Simulation summary

Ca2AuN (space group Cmcm) was studied in DFT-PBEsol, where its length of lattice vector a equals 3.488 Å, its lattice parameter b equals 18.05 Å, its lattice constant c equals 4.892 Å, its density ρ equals 6.278 g/cm^3, its ⟨d_NN⟩ equals 2.500 Å and its shortest interatomic distance equals 2.373 Å. In experiments on it, a = 3.581, b = 18.064, c = 4.919 Å (diffraction, on the paper's own axes).
Within PET-OMat-S (machine-learned potential), CrSn₂ (space group No. 180) is found to have a frequency of the lowest Γ-point optical mode (negative values denote imaginary frequencies) of 31.42 cm^-1.
Within optB88-vdW, BaCaGa4P4 (space group P-3m1) is found to have a DOS within ~0.2 eV of E_F of 0.043 states/eV per atom.
The (100) face of In₂SeS (space group No. 31) (4.0 Å film) was studied in DFT-PBEsol, where its ⟨d_NN⟩ equals 2.585 Å, its separation of the film's two opposite outermost atomic planes equals 3.232 Å and its shortest interatomic distance equals 2.514 Å.
Within PET-OMat-S (machine-learned potential), the (112̄0) face of ScCoTeSe (space group No. 156) (7.4 Å film) is found to have a surface formation energy of 0.54 J/m2.
The (001) surface of HfGe2 (space group Cmcm) (7.4 Å film) was studied in DFT (LDA), where its vacuum work function equals 4.45 eV.
Within DFT-PBEsol, OsNi₃B₄ (space group No. 6) is found to have a DOS within ~0.4 eV of E_F of 0.369 states/eV per atom.
TiSiCO₆ (space group No. 3) was studied in LAK (remark: doubtful: it includes the strain energy of another functional's geometry), where its enthalpy of mixing ΔH_mix from the C222 end members TiSi₂O₆ and TiC₂O₆ equals 0.609 meV per atom.